Calculated properties

LaMn2Si2 (I4/mmm, tetragonal)
functional: DFT (r2SCAN)
absolute value of eQV_zz/h at the manganese nucleus: 2.62 MHz
highest zero-field quadrupole resonance frequency of the Mn nuclei: 0.785 MHz
EFG V_zz (Si): 3.19 ×10²¹ V/m²
Si quadrupolar asymmetry parameter η_Q: 0.00

Ca2Ga3Sn (Cm, monoclinic)
functional: DFT (r2SCAN)
abs. cross section per particle volume (small sphere in water, 400–700 nm): 11 μm²/μm³
abs. cross section per particle volume (small sphere in water, 700–1350 nm): 5.2 μm²/μm³

Tm2S3 (Ia-3)
functional: DFT (r2SCAN)
conduction-band effective mass: 0.59 m_0

TeSe2 (P2_1, monoclinic)
functional: r2SCAN+rVV10
second-order elastic constant C44: 4.1 GPa
second-order elastic constant C55: 3.7 GPa
second-order elastic constant C66: 13.1 GPa
second-order elastic constant C15: 0.4 GPa
second-order elastic constant C25: 0.2 GPa
second-order elastic constant C35: 0.0 GPa

MgSnBi2 (I-42d, tetragonal)
functional: hybrid DFT (HSE06)
calculated band gap E_g: 0.0 eV

NbMn4Ru (F-43m, cubic)
functional: DFT (r2SCAN)
absolute value of eQV_zz/h at the manganese nucleus: 26.3 MHz
highest zero-field quadrupole resonance frequency of the Mn nuclei: 7.71 MHz
EFG V_zz (Ru): -0.96 ×10²¹ V/m²
Ru quadrupolar asymmetry parameter η_Q: 0.00
absolute value of eQV_zz/h at the ruthenium nucleus: 10.7 MHz
highest zero-field quadrupole resonance frequency of the Ru nuclei: 3.22 MHz

KNpPuCl6 (P-31c)
functional: hybrid DFT (HSE06)
calculated minimum direct energy gap: 1.43 eV

Cs2RbNpO5 (Immm, orthorhombic)
functional: r2SCAN+SOC
valence-band spin splitting: 0.00 meV
valence-band spin-splitting coefficient α: 0.00 eV Å
spin splitting of the conduction band: 0.00 meV
spin-splitting coefficient α for conduction electrons: 0.00 eV Å

C19H20INO3 (P1, triclinic)
functional: r2SCAN+rVV10
second-order elastic constant C45: 0.4 GPa
second-order elastic constant C46: 0.7 GPa
second-order elastic constant C56: -1.0 GPa

Li2NpSe3 (Cmmm, orthorhombic)
functional: DFT (r2SCAN)
EFG V_zz (Li): 0.047 ×10²¹ V/m²
Li quadrupolar asymmetry parameter η_Q: 0.22
absolute value of eQV_zz/h at the lithium nucleus: 0.045 MHz
highest zero-field quadrupole resonance frequency of the Li nuclei: 0.023 MHz

TiPt2Au (Pmmn)
functional: DFT (r2SCAN)
calculated band gap E_g: 0.0 eV

CaIn2Sb2 (R-3m)
functional: hybrid DFT (HSE06)
calculated band gap E_g: 0.0 eV

Li2WO3(TeO3) (P2_1/c, monoclinic)
functional: DFT (r2SCAN)
average volume per atom: 12 A^3/atom
measured: volume 12.21 Å³/atom (293 K, diffraction)

Na2SbO(OH)5 (P-1, triclinic)
functional: DFT (r2SCAN)
first-neighbor distance r(O–H): 0.98 Å
first-neighbor distance r(Sb–O): 1.92 Å
first-neighbor distance r(Na–O): 2.35 Å

La2Pd4Zn3Ga (P-4m2, tetragonal)
functional: DFT (r2SCAN)
mean net atomic charge of La from Bader analysis: 1.61 e
mean net atomic charge of Pd from Bader analysis: -0.90 e
mean net atomic charge of Zn from Bader analysis: 0.09 e
mean net atomic charge of Ga from Bader analysis: 0.13 e

Sr2Rh5Bi4 (Fmmm)
functional: DFT (r2SCAN)
N(E_F): 0.51 per eV per atom

Sr6Zn5In (Cmmm, orthorhombic)
functional: DFT (r2SCAN)
ε_2 at 3 eV excluding the intraband (Drude) term: 3.9
ε_2 at 5 eV excluding the intraband (Drude) term: 4.9

Sr2Ag7In (P-4m2, tetragonal)
functional: DFT (r2SCAN)
compression modulus: 56 GPa

Ba2Pd2Ga (Fdd2)
functional: DFT (r2SCAN)
ħω_p (intraband, unscreened): 2.30 eV
unscreened plasma energy (minimum over polarisation directions): 1.94 eV
lowest plasmon energy ħω_pl: 9.00 eV
−Re(ε)/Im(ε) at a wavelength of 633 nm: 0.41
total solar absorptance of an opaque surface: 46 %
VLT (10 nm film): 40 %

BaSrMgSb2 (Cmc2_1, orthorhombic)
functional: r2SCAN+rVV10
dE_g/dP: -122 meV/GPa
calculated band-gap deformation potential dE_g/d ln V: 3.81 eV
calculated volume deformation potential of the minimum direct band gap: 3.17 eV
bulk modulus: 31.2 GPa

Rb3LiMn2Cl9 (P-3m1)
functional: r2SCAN+U+rVV10
net magnetic moment μ: 0.6 μB/atom

BaSrAuP (F-43m, cubic)
functional: r2SCAN+rVV10 shifted to the HSE06 gap
direct optical absorption coefficient α at λ = 589 nm: 51 per μm
ideal solar conversion efficiency of a 0.5 micron thick PV cell without phonon-assisted absorption: 21.6 %

MgNiCo5O12 (P1, triclinic)
functional: r2SCAN+U+rVV10
rigidity modulus: 57.2 GPa
elastic modulus: 144 GPa
Poisson ratio: 0.26
mass per unit volume: 5.11 g/cm^3
bulk modulus: 73.0 GPa
universal anisotropic index: 6.1

Y3SbSe2 (Immm)
functional: r2SCAN+rVV10
ε_2 at 3 eV excluding the intraband (Drude) term: 5.6
ε_2 at 5 eV excluding the intraband (Drude) term: 7.1

K5BrCl4 (C2/m)
functional: r2SCAN+rVV10 shifted to the HSE06 gap
E_onset (direct absorption, α = 1/μm): 6.23 eV
calculated absorption edge offset above E_g: 0.17 eV
E_onset (direct absorption, α = 10/μm): 7.08 eV
direct optical absorption coefficient α at λ = 589 nm: 0.00 per μm
ideal solar conversion efficiency of a 0.5 micron thick PV cell without phonon-assisted absorption: 0.0 %

NaGaP2Se6 (P-31c, trigonal)
functional: r2SCAN+rVV10
mean net atomic charge of Na from Bader analysis: 0.84 e
mean net atomic charge of Ga from Bader analysis: 1.09 e
mean net atomic charge of P from Bader analysis: 0.38 e
mean net atomic charge of Se from Bader analysis: -0.45 e

Mn2CoPd (P4/mmm, tetragonal)
functional: DFT (r2SCAN)
N(E_F): 0.30 per eV per atom

Y10NiAl3 (P6_3/mmc, hexagonal)
functional: DFT (r2SCAN)
calculated band gap E_g: 0.0 eV

La2YIn3Te6 (C2/m)
functional: r2SCAN+rVV10
calculated minimum direct energy gap: 0.93 eV
calculated E_g (with SOC): 0.29 eV

borazane (Cmc2_1, orthorhombic)
functional: r2SCAN+rVV10 shifted to the HSE06 gap
E_onset (direct absorption, α = 1/μm): 7.76 eV
calculated absorption edge offset above E_g: 0.34 eV
E_onset (direct absorption, α = 10/μm): 8.29 eV
direct optical absorption coefficient α at λ = 589 nm: 0.00 per μm
ideal solar conversion efficiency of a 0.5 micron thick PV cell without phonon-assisted absorption: 0.0 %

Nb2O2(SO4)3 (Pna2_1, orthorhombic)
functional: DFT (r2SCAN)
rigidity modulus: 23.8 GPa
elastic modulus: 59.8 GPa
Poisson ratio: 0.26
mass per unit volume: 3.27 g/cm^3
bulk modulus: 36.0 GPa
universal anisotropic index: 1.1

ZnInAlTe4 (I-4, tetragonal)
functional: r2SCAN+rVV10
mean net atomic charge of Zn from Bader analysis: 0.58 e
mean net atomic charge of In from Bader analysis: 0.81 e
mean net atomic charge of Al from Bader analysis: 1.98 e
mean net atomic charge of Te from Bader analysis: -0.84 e